Q: What does r2SCAN meta-GGA give for Hf_Zr in Fe3VZr2 in R-3m, No. 166 (1/8 substitution) (remark: doubtful)?
A: The density of states within about 0.4 eV of the Fermi energy is 0.767 states/eV per atom, the spin polarization around the Fermi energy is 19.86 %, the total spin magnetic moment of the cell is 15.77 μB and the highest spin moment of any atom is 2.450 μB.

Q: What does PET-OMAD-S (machine-learned potential) give for Cu2RhSc in I4/mmm, No. 139?
A: The enthalpy of formation is -0.46 eV/atom.

Task: estimate the HSE06+D3 result for an ultrathin sheet of NaH3O2 in Pbca, No. 61 (layer count 2).
Answer: E_vac − E_CBM 0.90 eV

Task: estimate the r2SCAN meta-GGA result for a FeHf4(100) slab in I4/m, No. 87 (slab thickness = 11.5 Å).
Answer: specific surface energy 2.14 J/m2

Q: What does DFT (PBEsol) give for Tl2LaRbBr6 in R3, No. 146?
A: The VRH shear modulus G is 2.96 GPa, the Young's modulus (Voigt–Reuss–Hill average) is 8.26 GPa, the single-crystal elastic constant C11 is 20.98 GPa and the single-crystal elastic constant C12 is 16.37 GPa.

Q: What does DFT-LDA give for 3R-TaSe2 in R3m?
A: The density of states within about 0.4 eV of the Fermi energy is 0.666 states/eV per atom.

Task: estimate the MS-B86bl result for Cl_S in BSF in Amm2, No. 38 (1/8 substitution) (remark: doubtful: the moment doesn't fit the electron count, so bands are partly filled on this k-mesh).
Answer: total spin magnetic moment of the cell 0.564 μB and highest spin moment of any atom 0.090 μB

Task: estimate the HSE06 hybrid DFT result for Cu_i^{×} in calcium diselenite in C2/c, No. 15 (calculated in a cell of 32 atoms) (remark: doubtful: differences from other cells or methods may come from unequal k-meshes, smearings or other settings).
Answer: highest spin moment of any atom 0.183 μB

Task: estimate the MACE-MPA-0 (machine-learned potential) result for Ga8As3PSb4 in R-3m.
Answer: θ_D from the mean sound velocity 235.5 K

Q: What does r2SCAN meta-GGA give for AlGaIn2O6 in R-3, No. 148?
A: The single-crystal elastic constant C33 is 234.8 GPa, the single-crystal elastic constant C44 is 81.05 GPa, the Poisson's ratio from the Hill-averaged bulk and shear moduli is 0.265, the longitudinal sound speed in the polycrystalline material is 6.669 km s⁻¹, the transverse sound velocity v_t of the polycrystalline aggregate is 3.773 km s⁻¹ and the θ_D from the mean sound velocity is 570.6 K.

Task: estimate the DFT-LDA result for an ultrathin sheet of MoWSSe3 in P2_1/m, No. 11 (layer count 2).
Answer: E_vac − E_CBM 3.75 eV

Q: What does HSE12s give for Y_Sr (site 1 of 2) in RuZr2Sr3O9 in P4/mmm, No. 123 (1/6 substitution)?
A: The density of states within about 0.4 eV of the Fermi energy is 0.077 states/eV per atom, the spin polarization around the Fermi energy is -99.98 % and the highest spin moment of any atom is 1.040 μB.

Task: estimate the PET-MAD-S 1.6 (machine-learned potential) result for the (110) surface of Ba4P2O in Cmce (16.2 Å film).
Answer: specific surface energy 0.62 J/m2

Task: estimate the TASK result for the (100) surface of Ba2CdAsBi in Cmc21 (9.4 Å film).
Answer: E_vac − E_CBM 1.78 eV

Q: What does PET-MAD-S 1.6 (machine-learned potential) give for a Sr2SbBr(11-20) slab in R-3m, No. 166 (slab thickness = 7.1 Å)?
A: The specific surface energy is 0.67 J/m2.

Task: estimate the TPSS result for HfSn3O8 in P2.
Answer: electron effective mass 0.28 m_0

Task: estimate the r2SCAN+D3(BJ) result for Bi_Pb in 4H-lead diiodide in P6_3mc, No. 186 (dopant: Bi, 25%) (remark: doubtful: the moment doesn't fit the electron count, so bands are partly filled on this k-mesh).
Answer: total spin magnetic moment of the cell 0.609 μB and highest spin moment of any atom 0.251 μB

Task: estimate the r2SCAN meta-GGA result for GaHg2CuS4 in I-42m, No. 121.
Answer: lattice parameter a 5.546 Å, lattice constant c 11.50 Å, density 6.222 g/cm³, avg. NN distance r_NN 2.372 Å and S–neighbour distance averaged over the 4 closest atoms 2.437 Å

Q: What does mBEEF give for Tl substituting for Al in Sr3Ga2Al2 in C2/m (1 in 8) (remark: doubtful: it includes the strain energy of another functional's geometry)?
A: The ΔE_sub is -0.10 eV.

Task: estimate the PBE0@PBE result for an ultrathin sheet of orthorhombic germanium monosulfide in Pnma, No. 62 (1 monolayer).
Answer: E_vac − E_CBM 2.76 eV
In experiments on GeS (Pnma), the electron affinity is 4.11 eV (photoemission ionisation energy minus band gap).

Q: What does DFT-LDA give for V_P^{×} (site 1 of 4) in Al4GaP4As in Cm, No. 8 (calculated in a cell of 30 atoms) (remark: doubtful)?
A: The total spin magnetic moment of the cell is 0.001 μB and the highest spin moment of any atom is 0.000 μB.

Q: What does optB88-vdW give for Sb_Se^{×} (site 1 of 4) in a sheet of InSb5Se4Te5 (calculated in a cell of 30 atoms)?
A: The calculated largest energy gap near the Fermi level is 0.563 eV and the calculated gap between the highest occupied and lowest unoccupied levels is 0.000 eV.

Task: estimate the r2SCAN+rVV10 result for an AlGaNAs(110) slab in P222_1, No. 17 (slab thickness = 10.7 Å).
Answer: valence band maximum below the vacuum level 4.97 eV

Q: What does BLYP give for a ReTl2Cl6(111) slab in Fm-3m, No. 225 (slab thickness = 16.9 Å) (remark: not the ground state)?
A: The highest spin moment of any atom is 2.101 μB.